First-principles data

| formula | symmetry | system | theory | result | experiment |
|---|---|---|---|---|---|
| SnSiO₄ | Pnc2 | - | HSE | calculated E_gap 4.55 eV | - |
| InTe | C2/m | - | PBEsol+D3(BJ) | mean atomic volume 33.7 Å^3/atom | InTe (Fm-3m): volume 29.22 Å³/atom (diffraction) |
| Zn₄SSe₂Te | Cm | - | TASK | calculated E_gap 2.42 eV | - |
| SbGaSO₆ | P312 | - | HSE | calculated E_gap 2.72 eV | - |
| galena (PbS) | Fm3̄m | - | r2SCAN+SOC | mean atomic volume 26.5 Å^3/atom | volume 25.91 Å³/atom (150 K, diffraction) |
| Cs₃KH₄ | Cmmm | - | GGA-PBEsol | θ_D^el 168.9 K | - |
| VNb | Cmmm | - | HSE | mean density of states in a window of roughly ±0.2 eV centred on E_F 1.168 states/eV per atom; average v_F 5.088 10⁵ m/s | - |
| cubic diamond (C) | - | uniaxial [110] strain of -1.5%, laterally clamped | r²SCAN | average distance from each atom to its closest neighbor 1.528 Å; d_min(C–first shell) 1.528 Å; distance from C to its farthest first-shell neighbor 1.542 Å | - |
| Zn3MoO6 | R3 | - | RS-DDH | calculated E_g (direct) 3.413 eV | - |
| K₆F₄BrCl | C2/m | - | LDA | mean atomic volume 22.4 Å^3/atom | - |
| Mg₃Ag₂In | P4/mmm | - | MACE-MPA-0 (machine-learned potential) | E_form -0.20 eV/atom | - |
| Sr₂IrPtIn₄ | Amm2 | - | vdW-DF2 | mean atomic volume 27.3 Å^3/atom | - |